Calculated properties

PET-OMat-S (machine-learned potential) predicts that Al2FeLa3O9 in Cmmm has a V/N of 11.2 Å^3/atom.

SevenNet-l3i5 (machine-learned potential) gives Bi2TeO6 in Aea2 a V/N of 14.1 Å^3/atom.

r2SCAN gives Sc3SbIn2F14 in Imm2 (at 5 GPa) a V/N of 14.3 Å^3/atom.

LDA gives AgCs2Br7 in I4/mmm a V/N of 32.7 Å^3/atom.

In experiments on Cu2ZnGeSe4 (I-42m), the volume is 21.73 Å³/atom (diffraction). HSE06 gives kesterite-type Cu2ZnGeSe4 a V/N of 22.1 Å^3/atom.

CHGNet 0.3.0 (machine-learned potential) predicts that Ti6C5S in C2/m (9 GPa) has a V/N of 10.6 Å^3/atom.

optB88-vdW gives Sr2IrCoSi2 in P-4m2 a V/N of 22.6 Å^3/atom.

PET-OMat-S (machine-learned potential) predicts that LaHf5N4 in C2/m has a V/N of 15.4 Å^3/atom.

PET-OMat-S (machine-learned potential) predicts that PtNi3V6 in Amm2 has a V/N of 12.7 Å^3/atom.

BEEF-vdW predicts that Cu2Pt3Ti in Cmmm has a V/N of 14.6 Å^3/atom.

rSCAN predicts that GaPtZrLi in F-43m has a V/N of 15.7 Å^3/atom.

mBEEF predicts that AgPt in Pmmn has a V/N of 15.8 Å^3/atom.

Experiment gives C5H16N2O10P2 (P-1) a volume of 8.76 Å³/atom (193 K, diffraction). CHGNet 0.3.0+D3(BJ) (machine-learned potential) predicts that C5H16N2O10P2 in P-1 has a V/N of 8.6 Å^3/atom.

In the lab, unstrained PbCsBr3 (Pnma) shows a volume of 39.83 Å³/atom (diffraction). PET-MAD-S 1.6 (machine-learned potential) predicts that tetragonal PbCsBr3 (-2% [100] uniaxial strain) has a V/N of 40.4 Å^3/atom.

When WCl6 (R-3) is measured, the volume is 25.50 Å³/atom (diffraction). r²SCAN+rVV10 predicts that WCl6 in P-31m has a V/N of 25.0 Å^3/atom.

PET-OMat-S (machine-learned potential) predicts that Fe5Sn2Si in Cmmm (-1.5% uniaxial strain along [010]) (remark: not the ground state) has a V/N of 13.3 Å^3/atom.

LDA gives Au3AsSeS2 in Cm a V/N of 20.9 Å^3/atom.

MACE-MPA-0 (machine-learned potential) predicts that ZnAl4As4Se in R3m has a V/N of 23.4 Å^3/atom.

MS2 predicts that CdSrK2Sb2 in P-4m2 has a V/N of 36.6 Å^3/atom.

r2SCAN predicts that Ga2In4PtLa in P4/mmm ((001)-plane biaxial strain: -3%) has a V/N of 22.2 Å^3/atom.

PET-OMat-S (machine-learned potential) gives Pd10Au2SeS in I4/mmm a V/N of 16.3 Å^3/atom.

Experiment gives unstrained SnPd3 (Pm-3m) a volume of 15.61 Å³/atom (diffraction). TM gives L12 SnPd3 ((001)-plane biaxial strain: -3%) a V/N of 15.4 Å^3/atom.

mBEEF gives Au2MgSiSe4 in I-42m a V/N of 24.4 Å^3/atom.

PET-OMat-S (machine-learned potential) gives ZnSn2PbTe4 in P2/m a V/N of 31.3 Å^3/atom.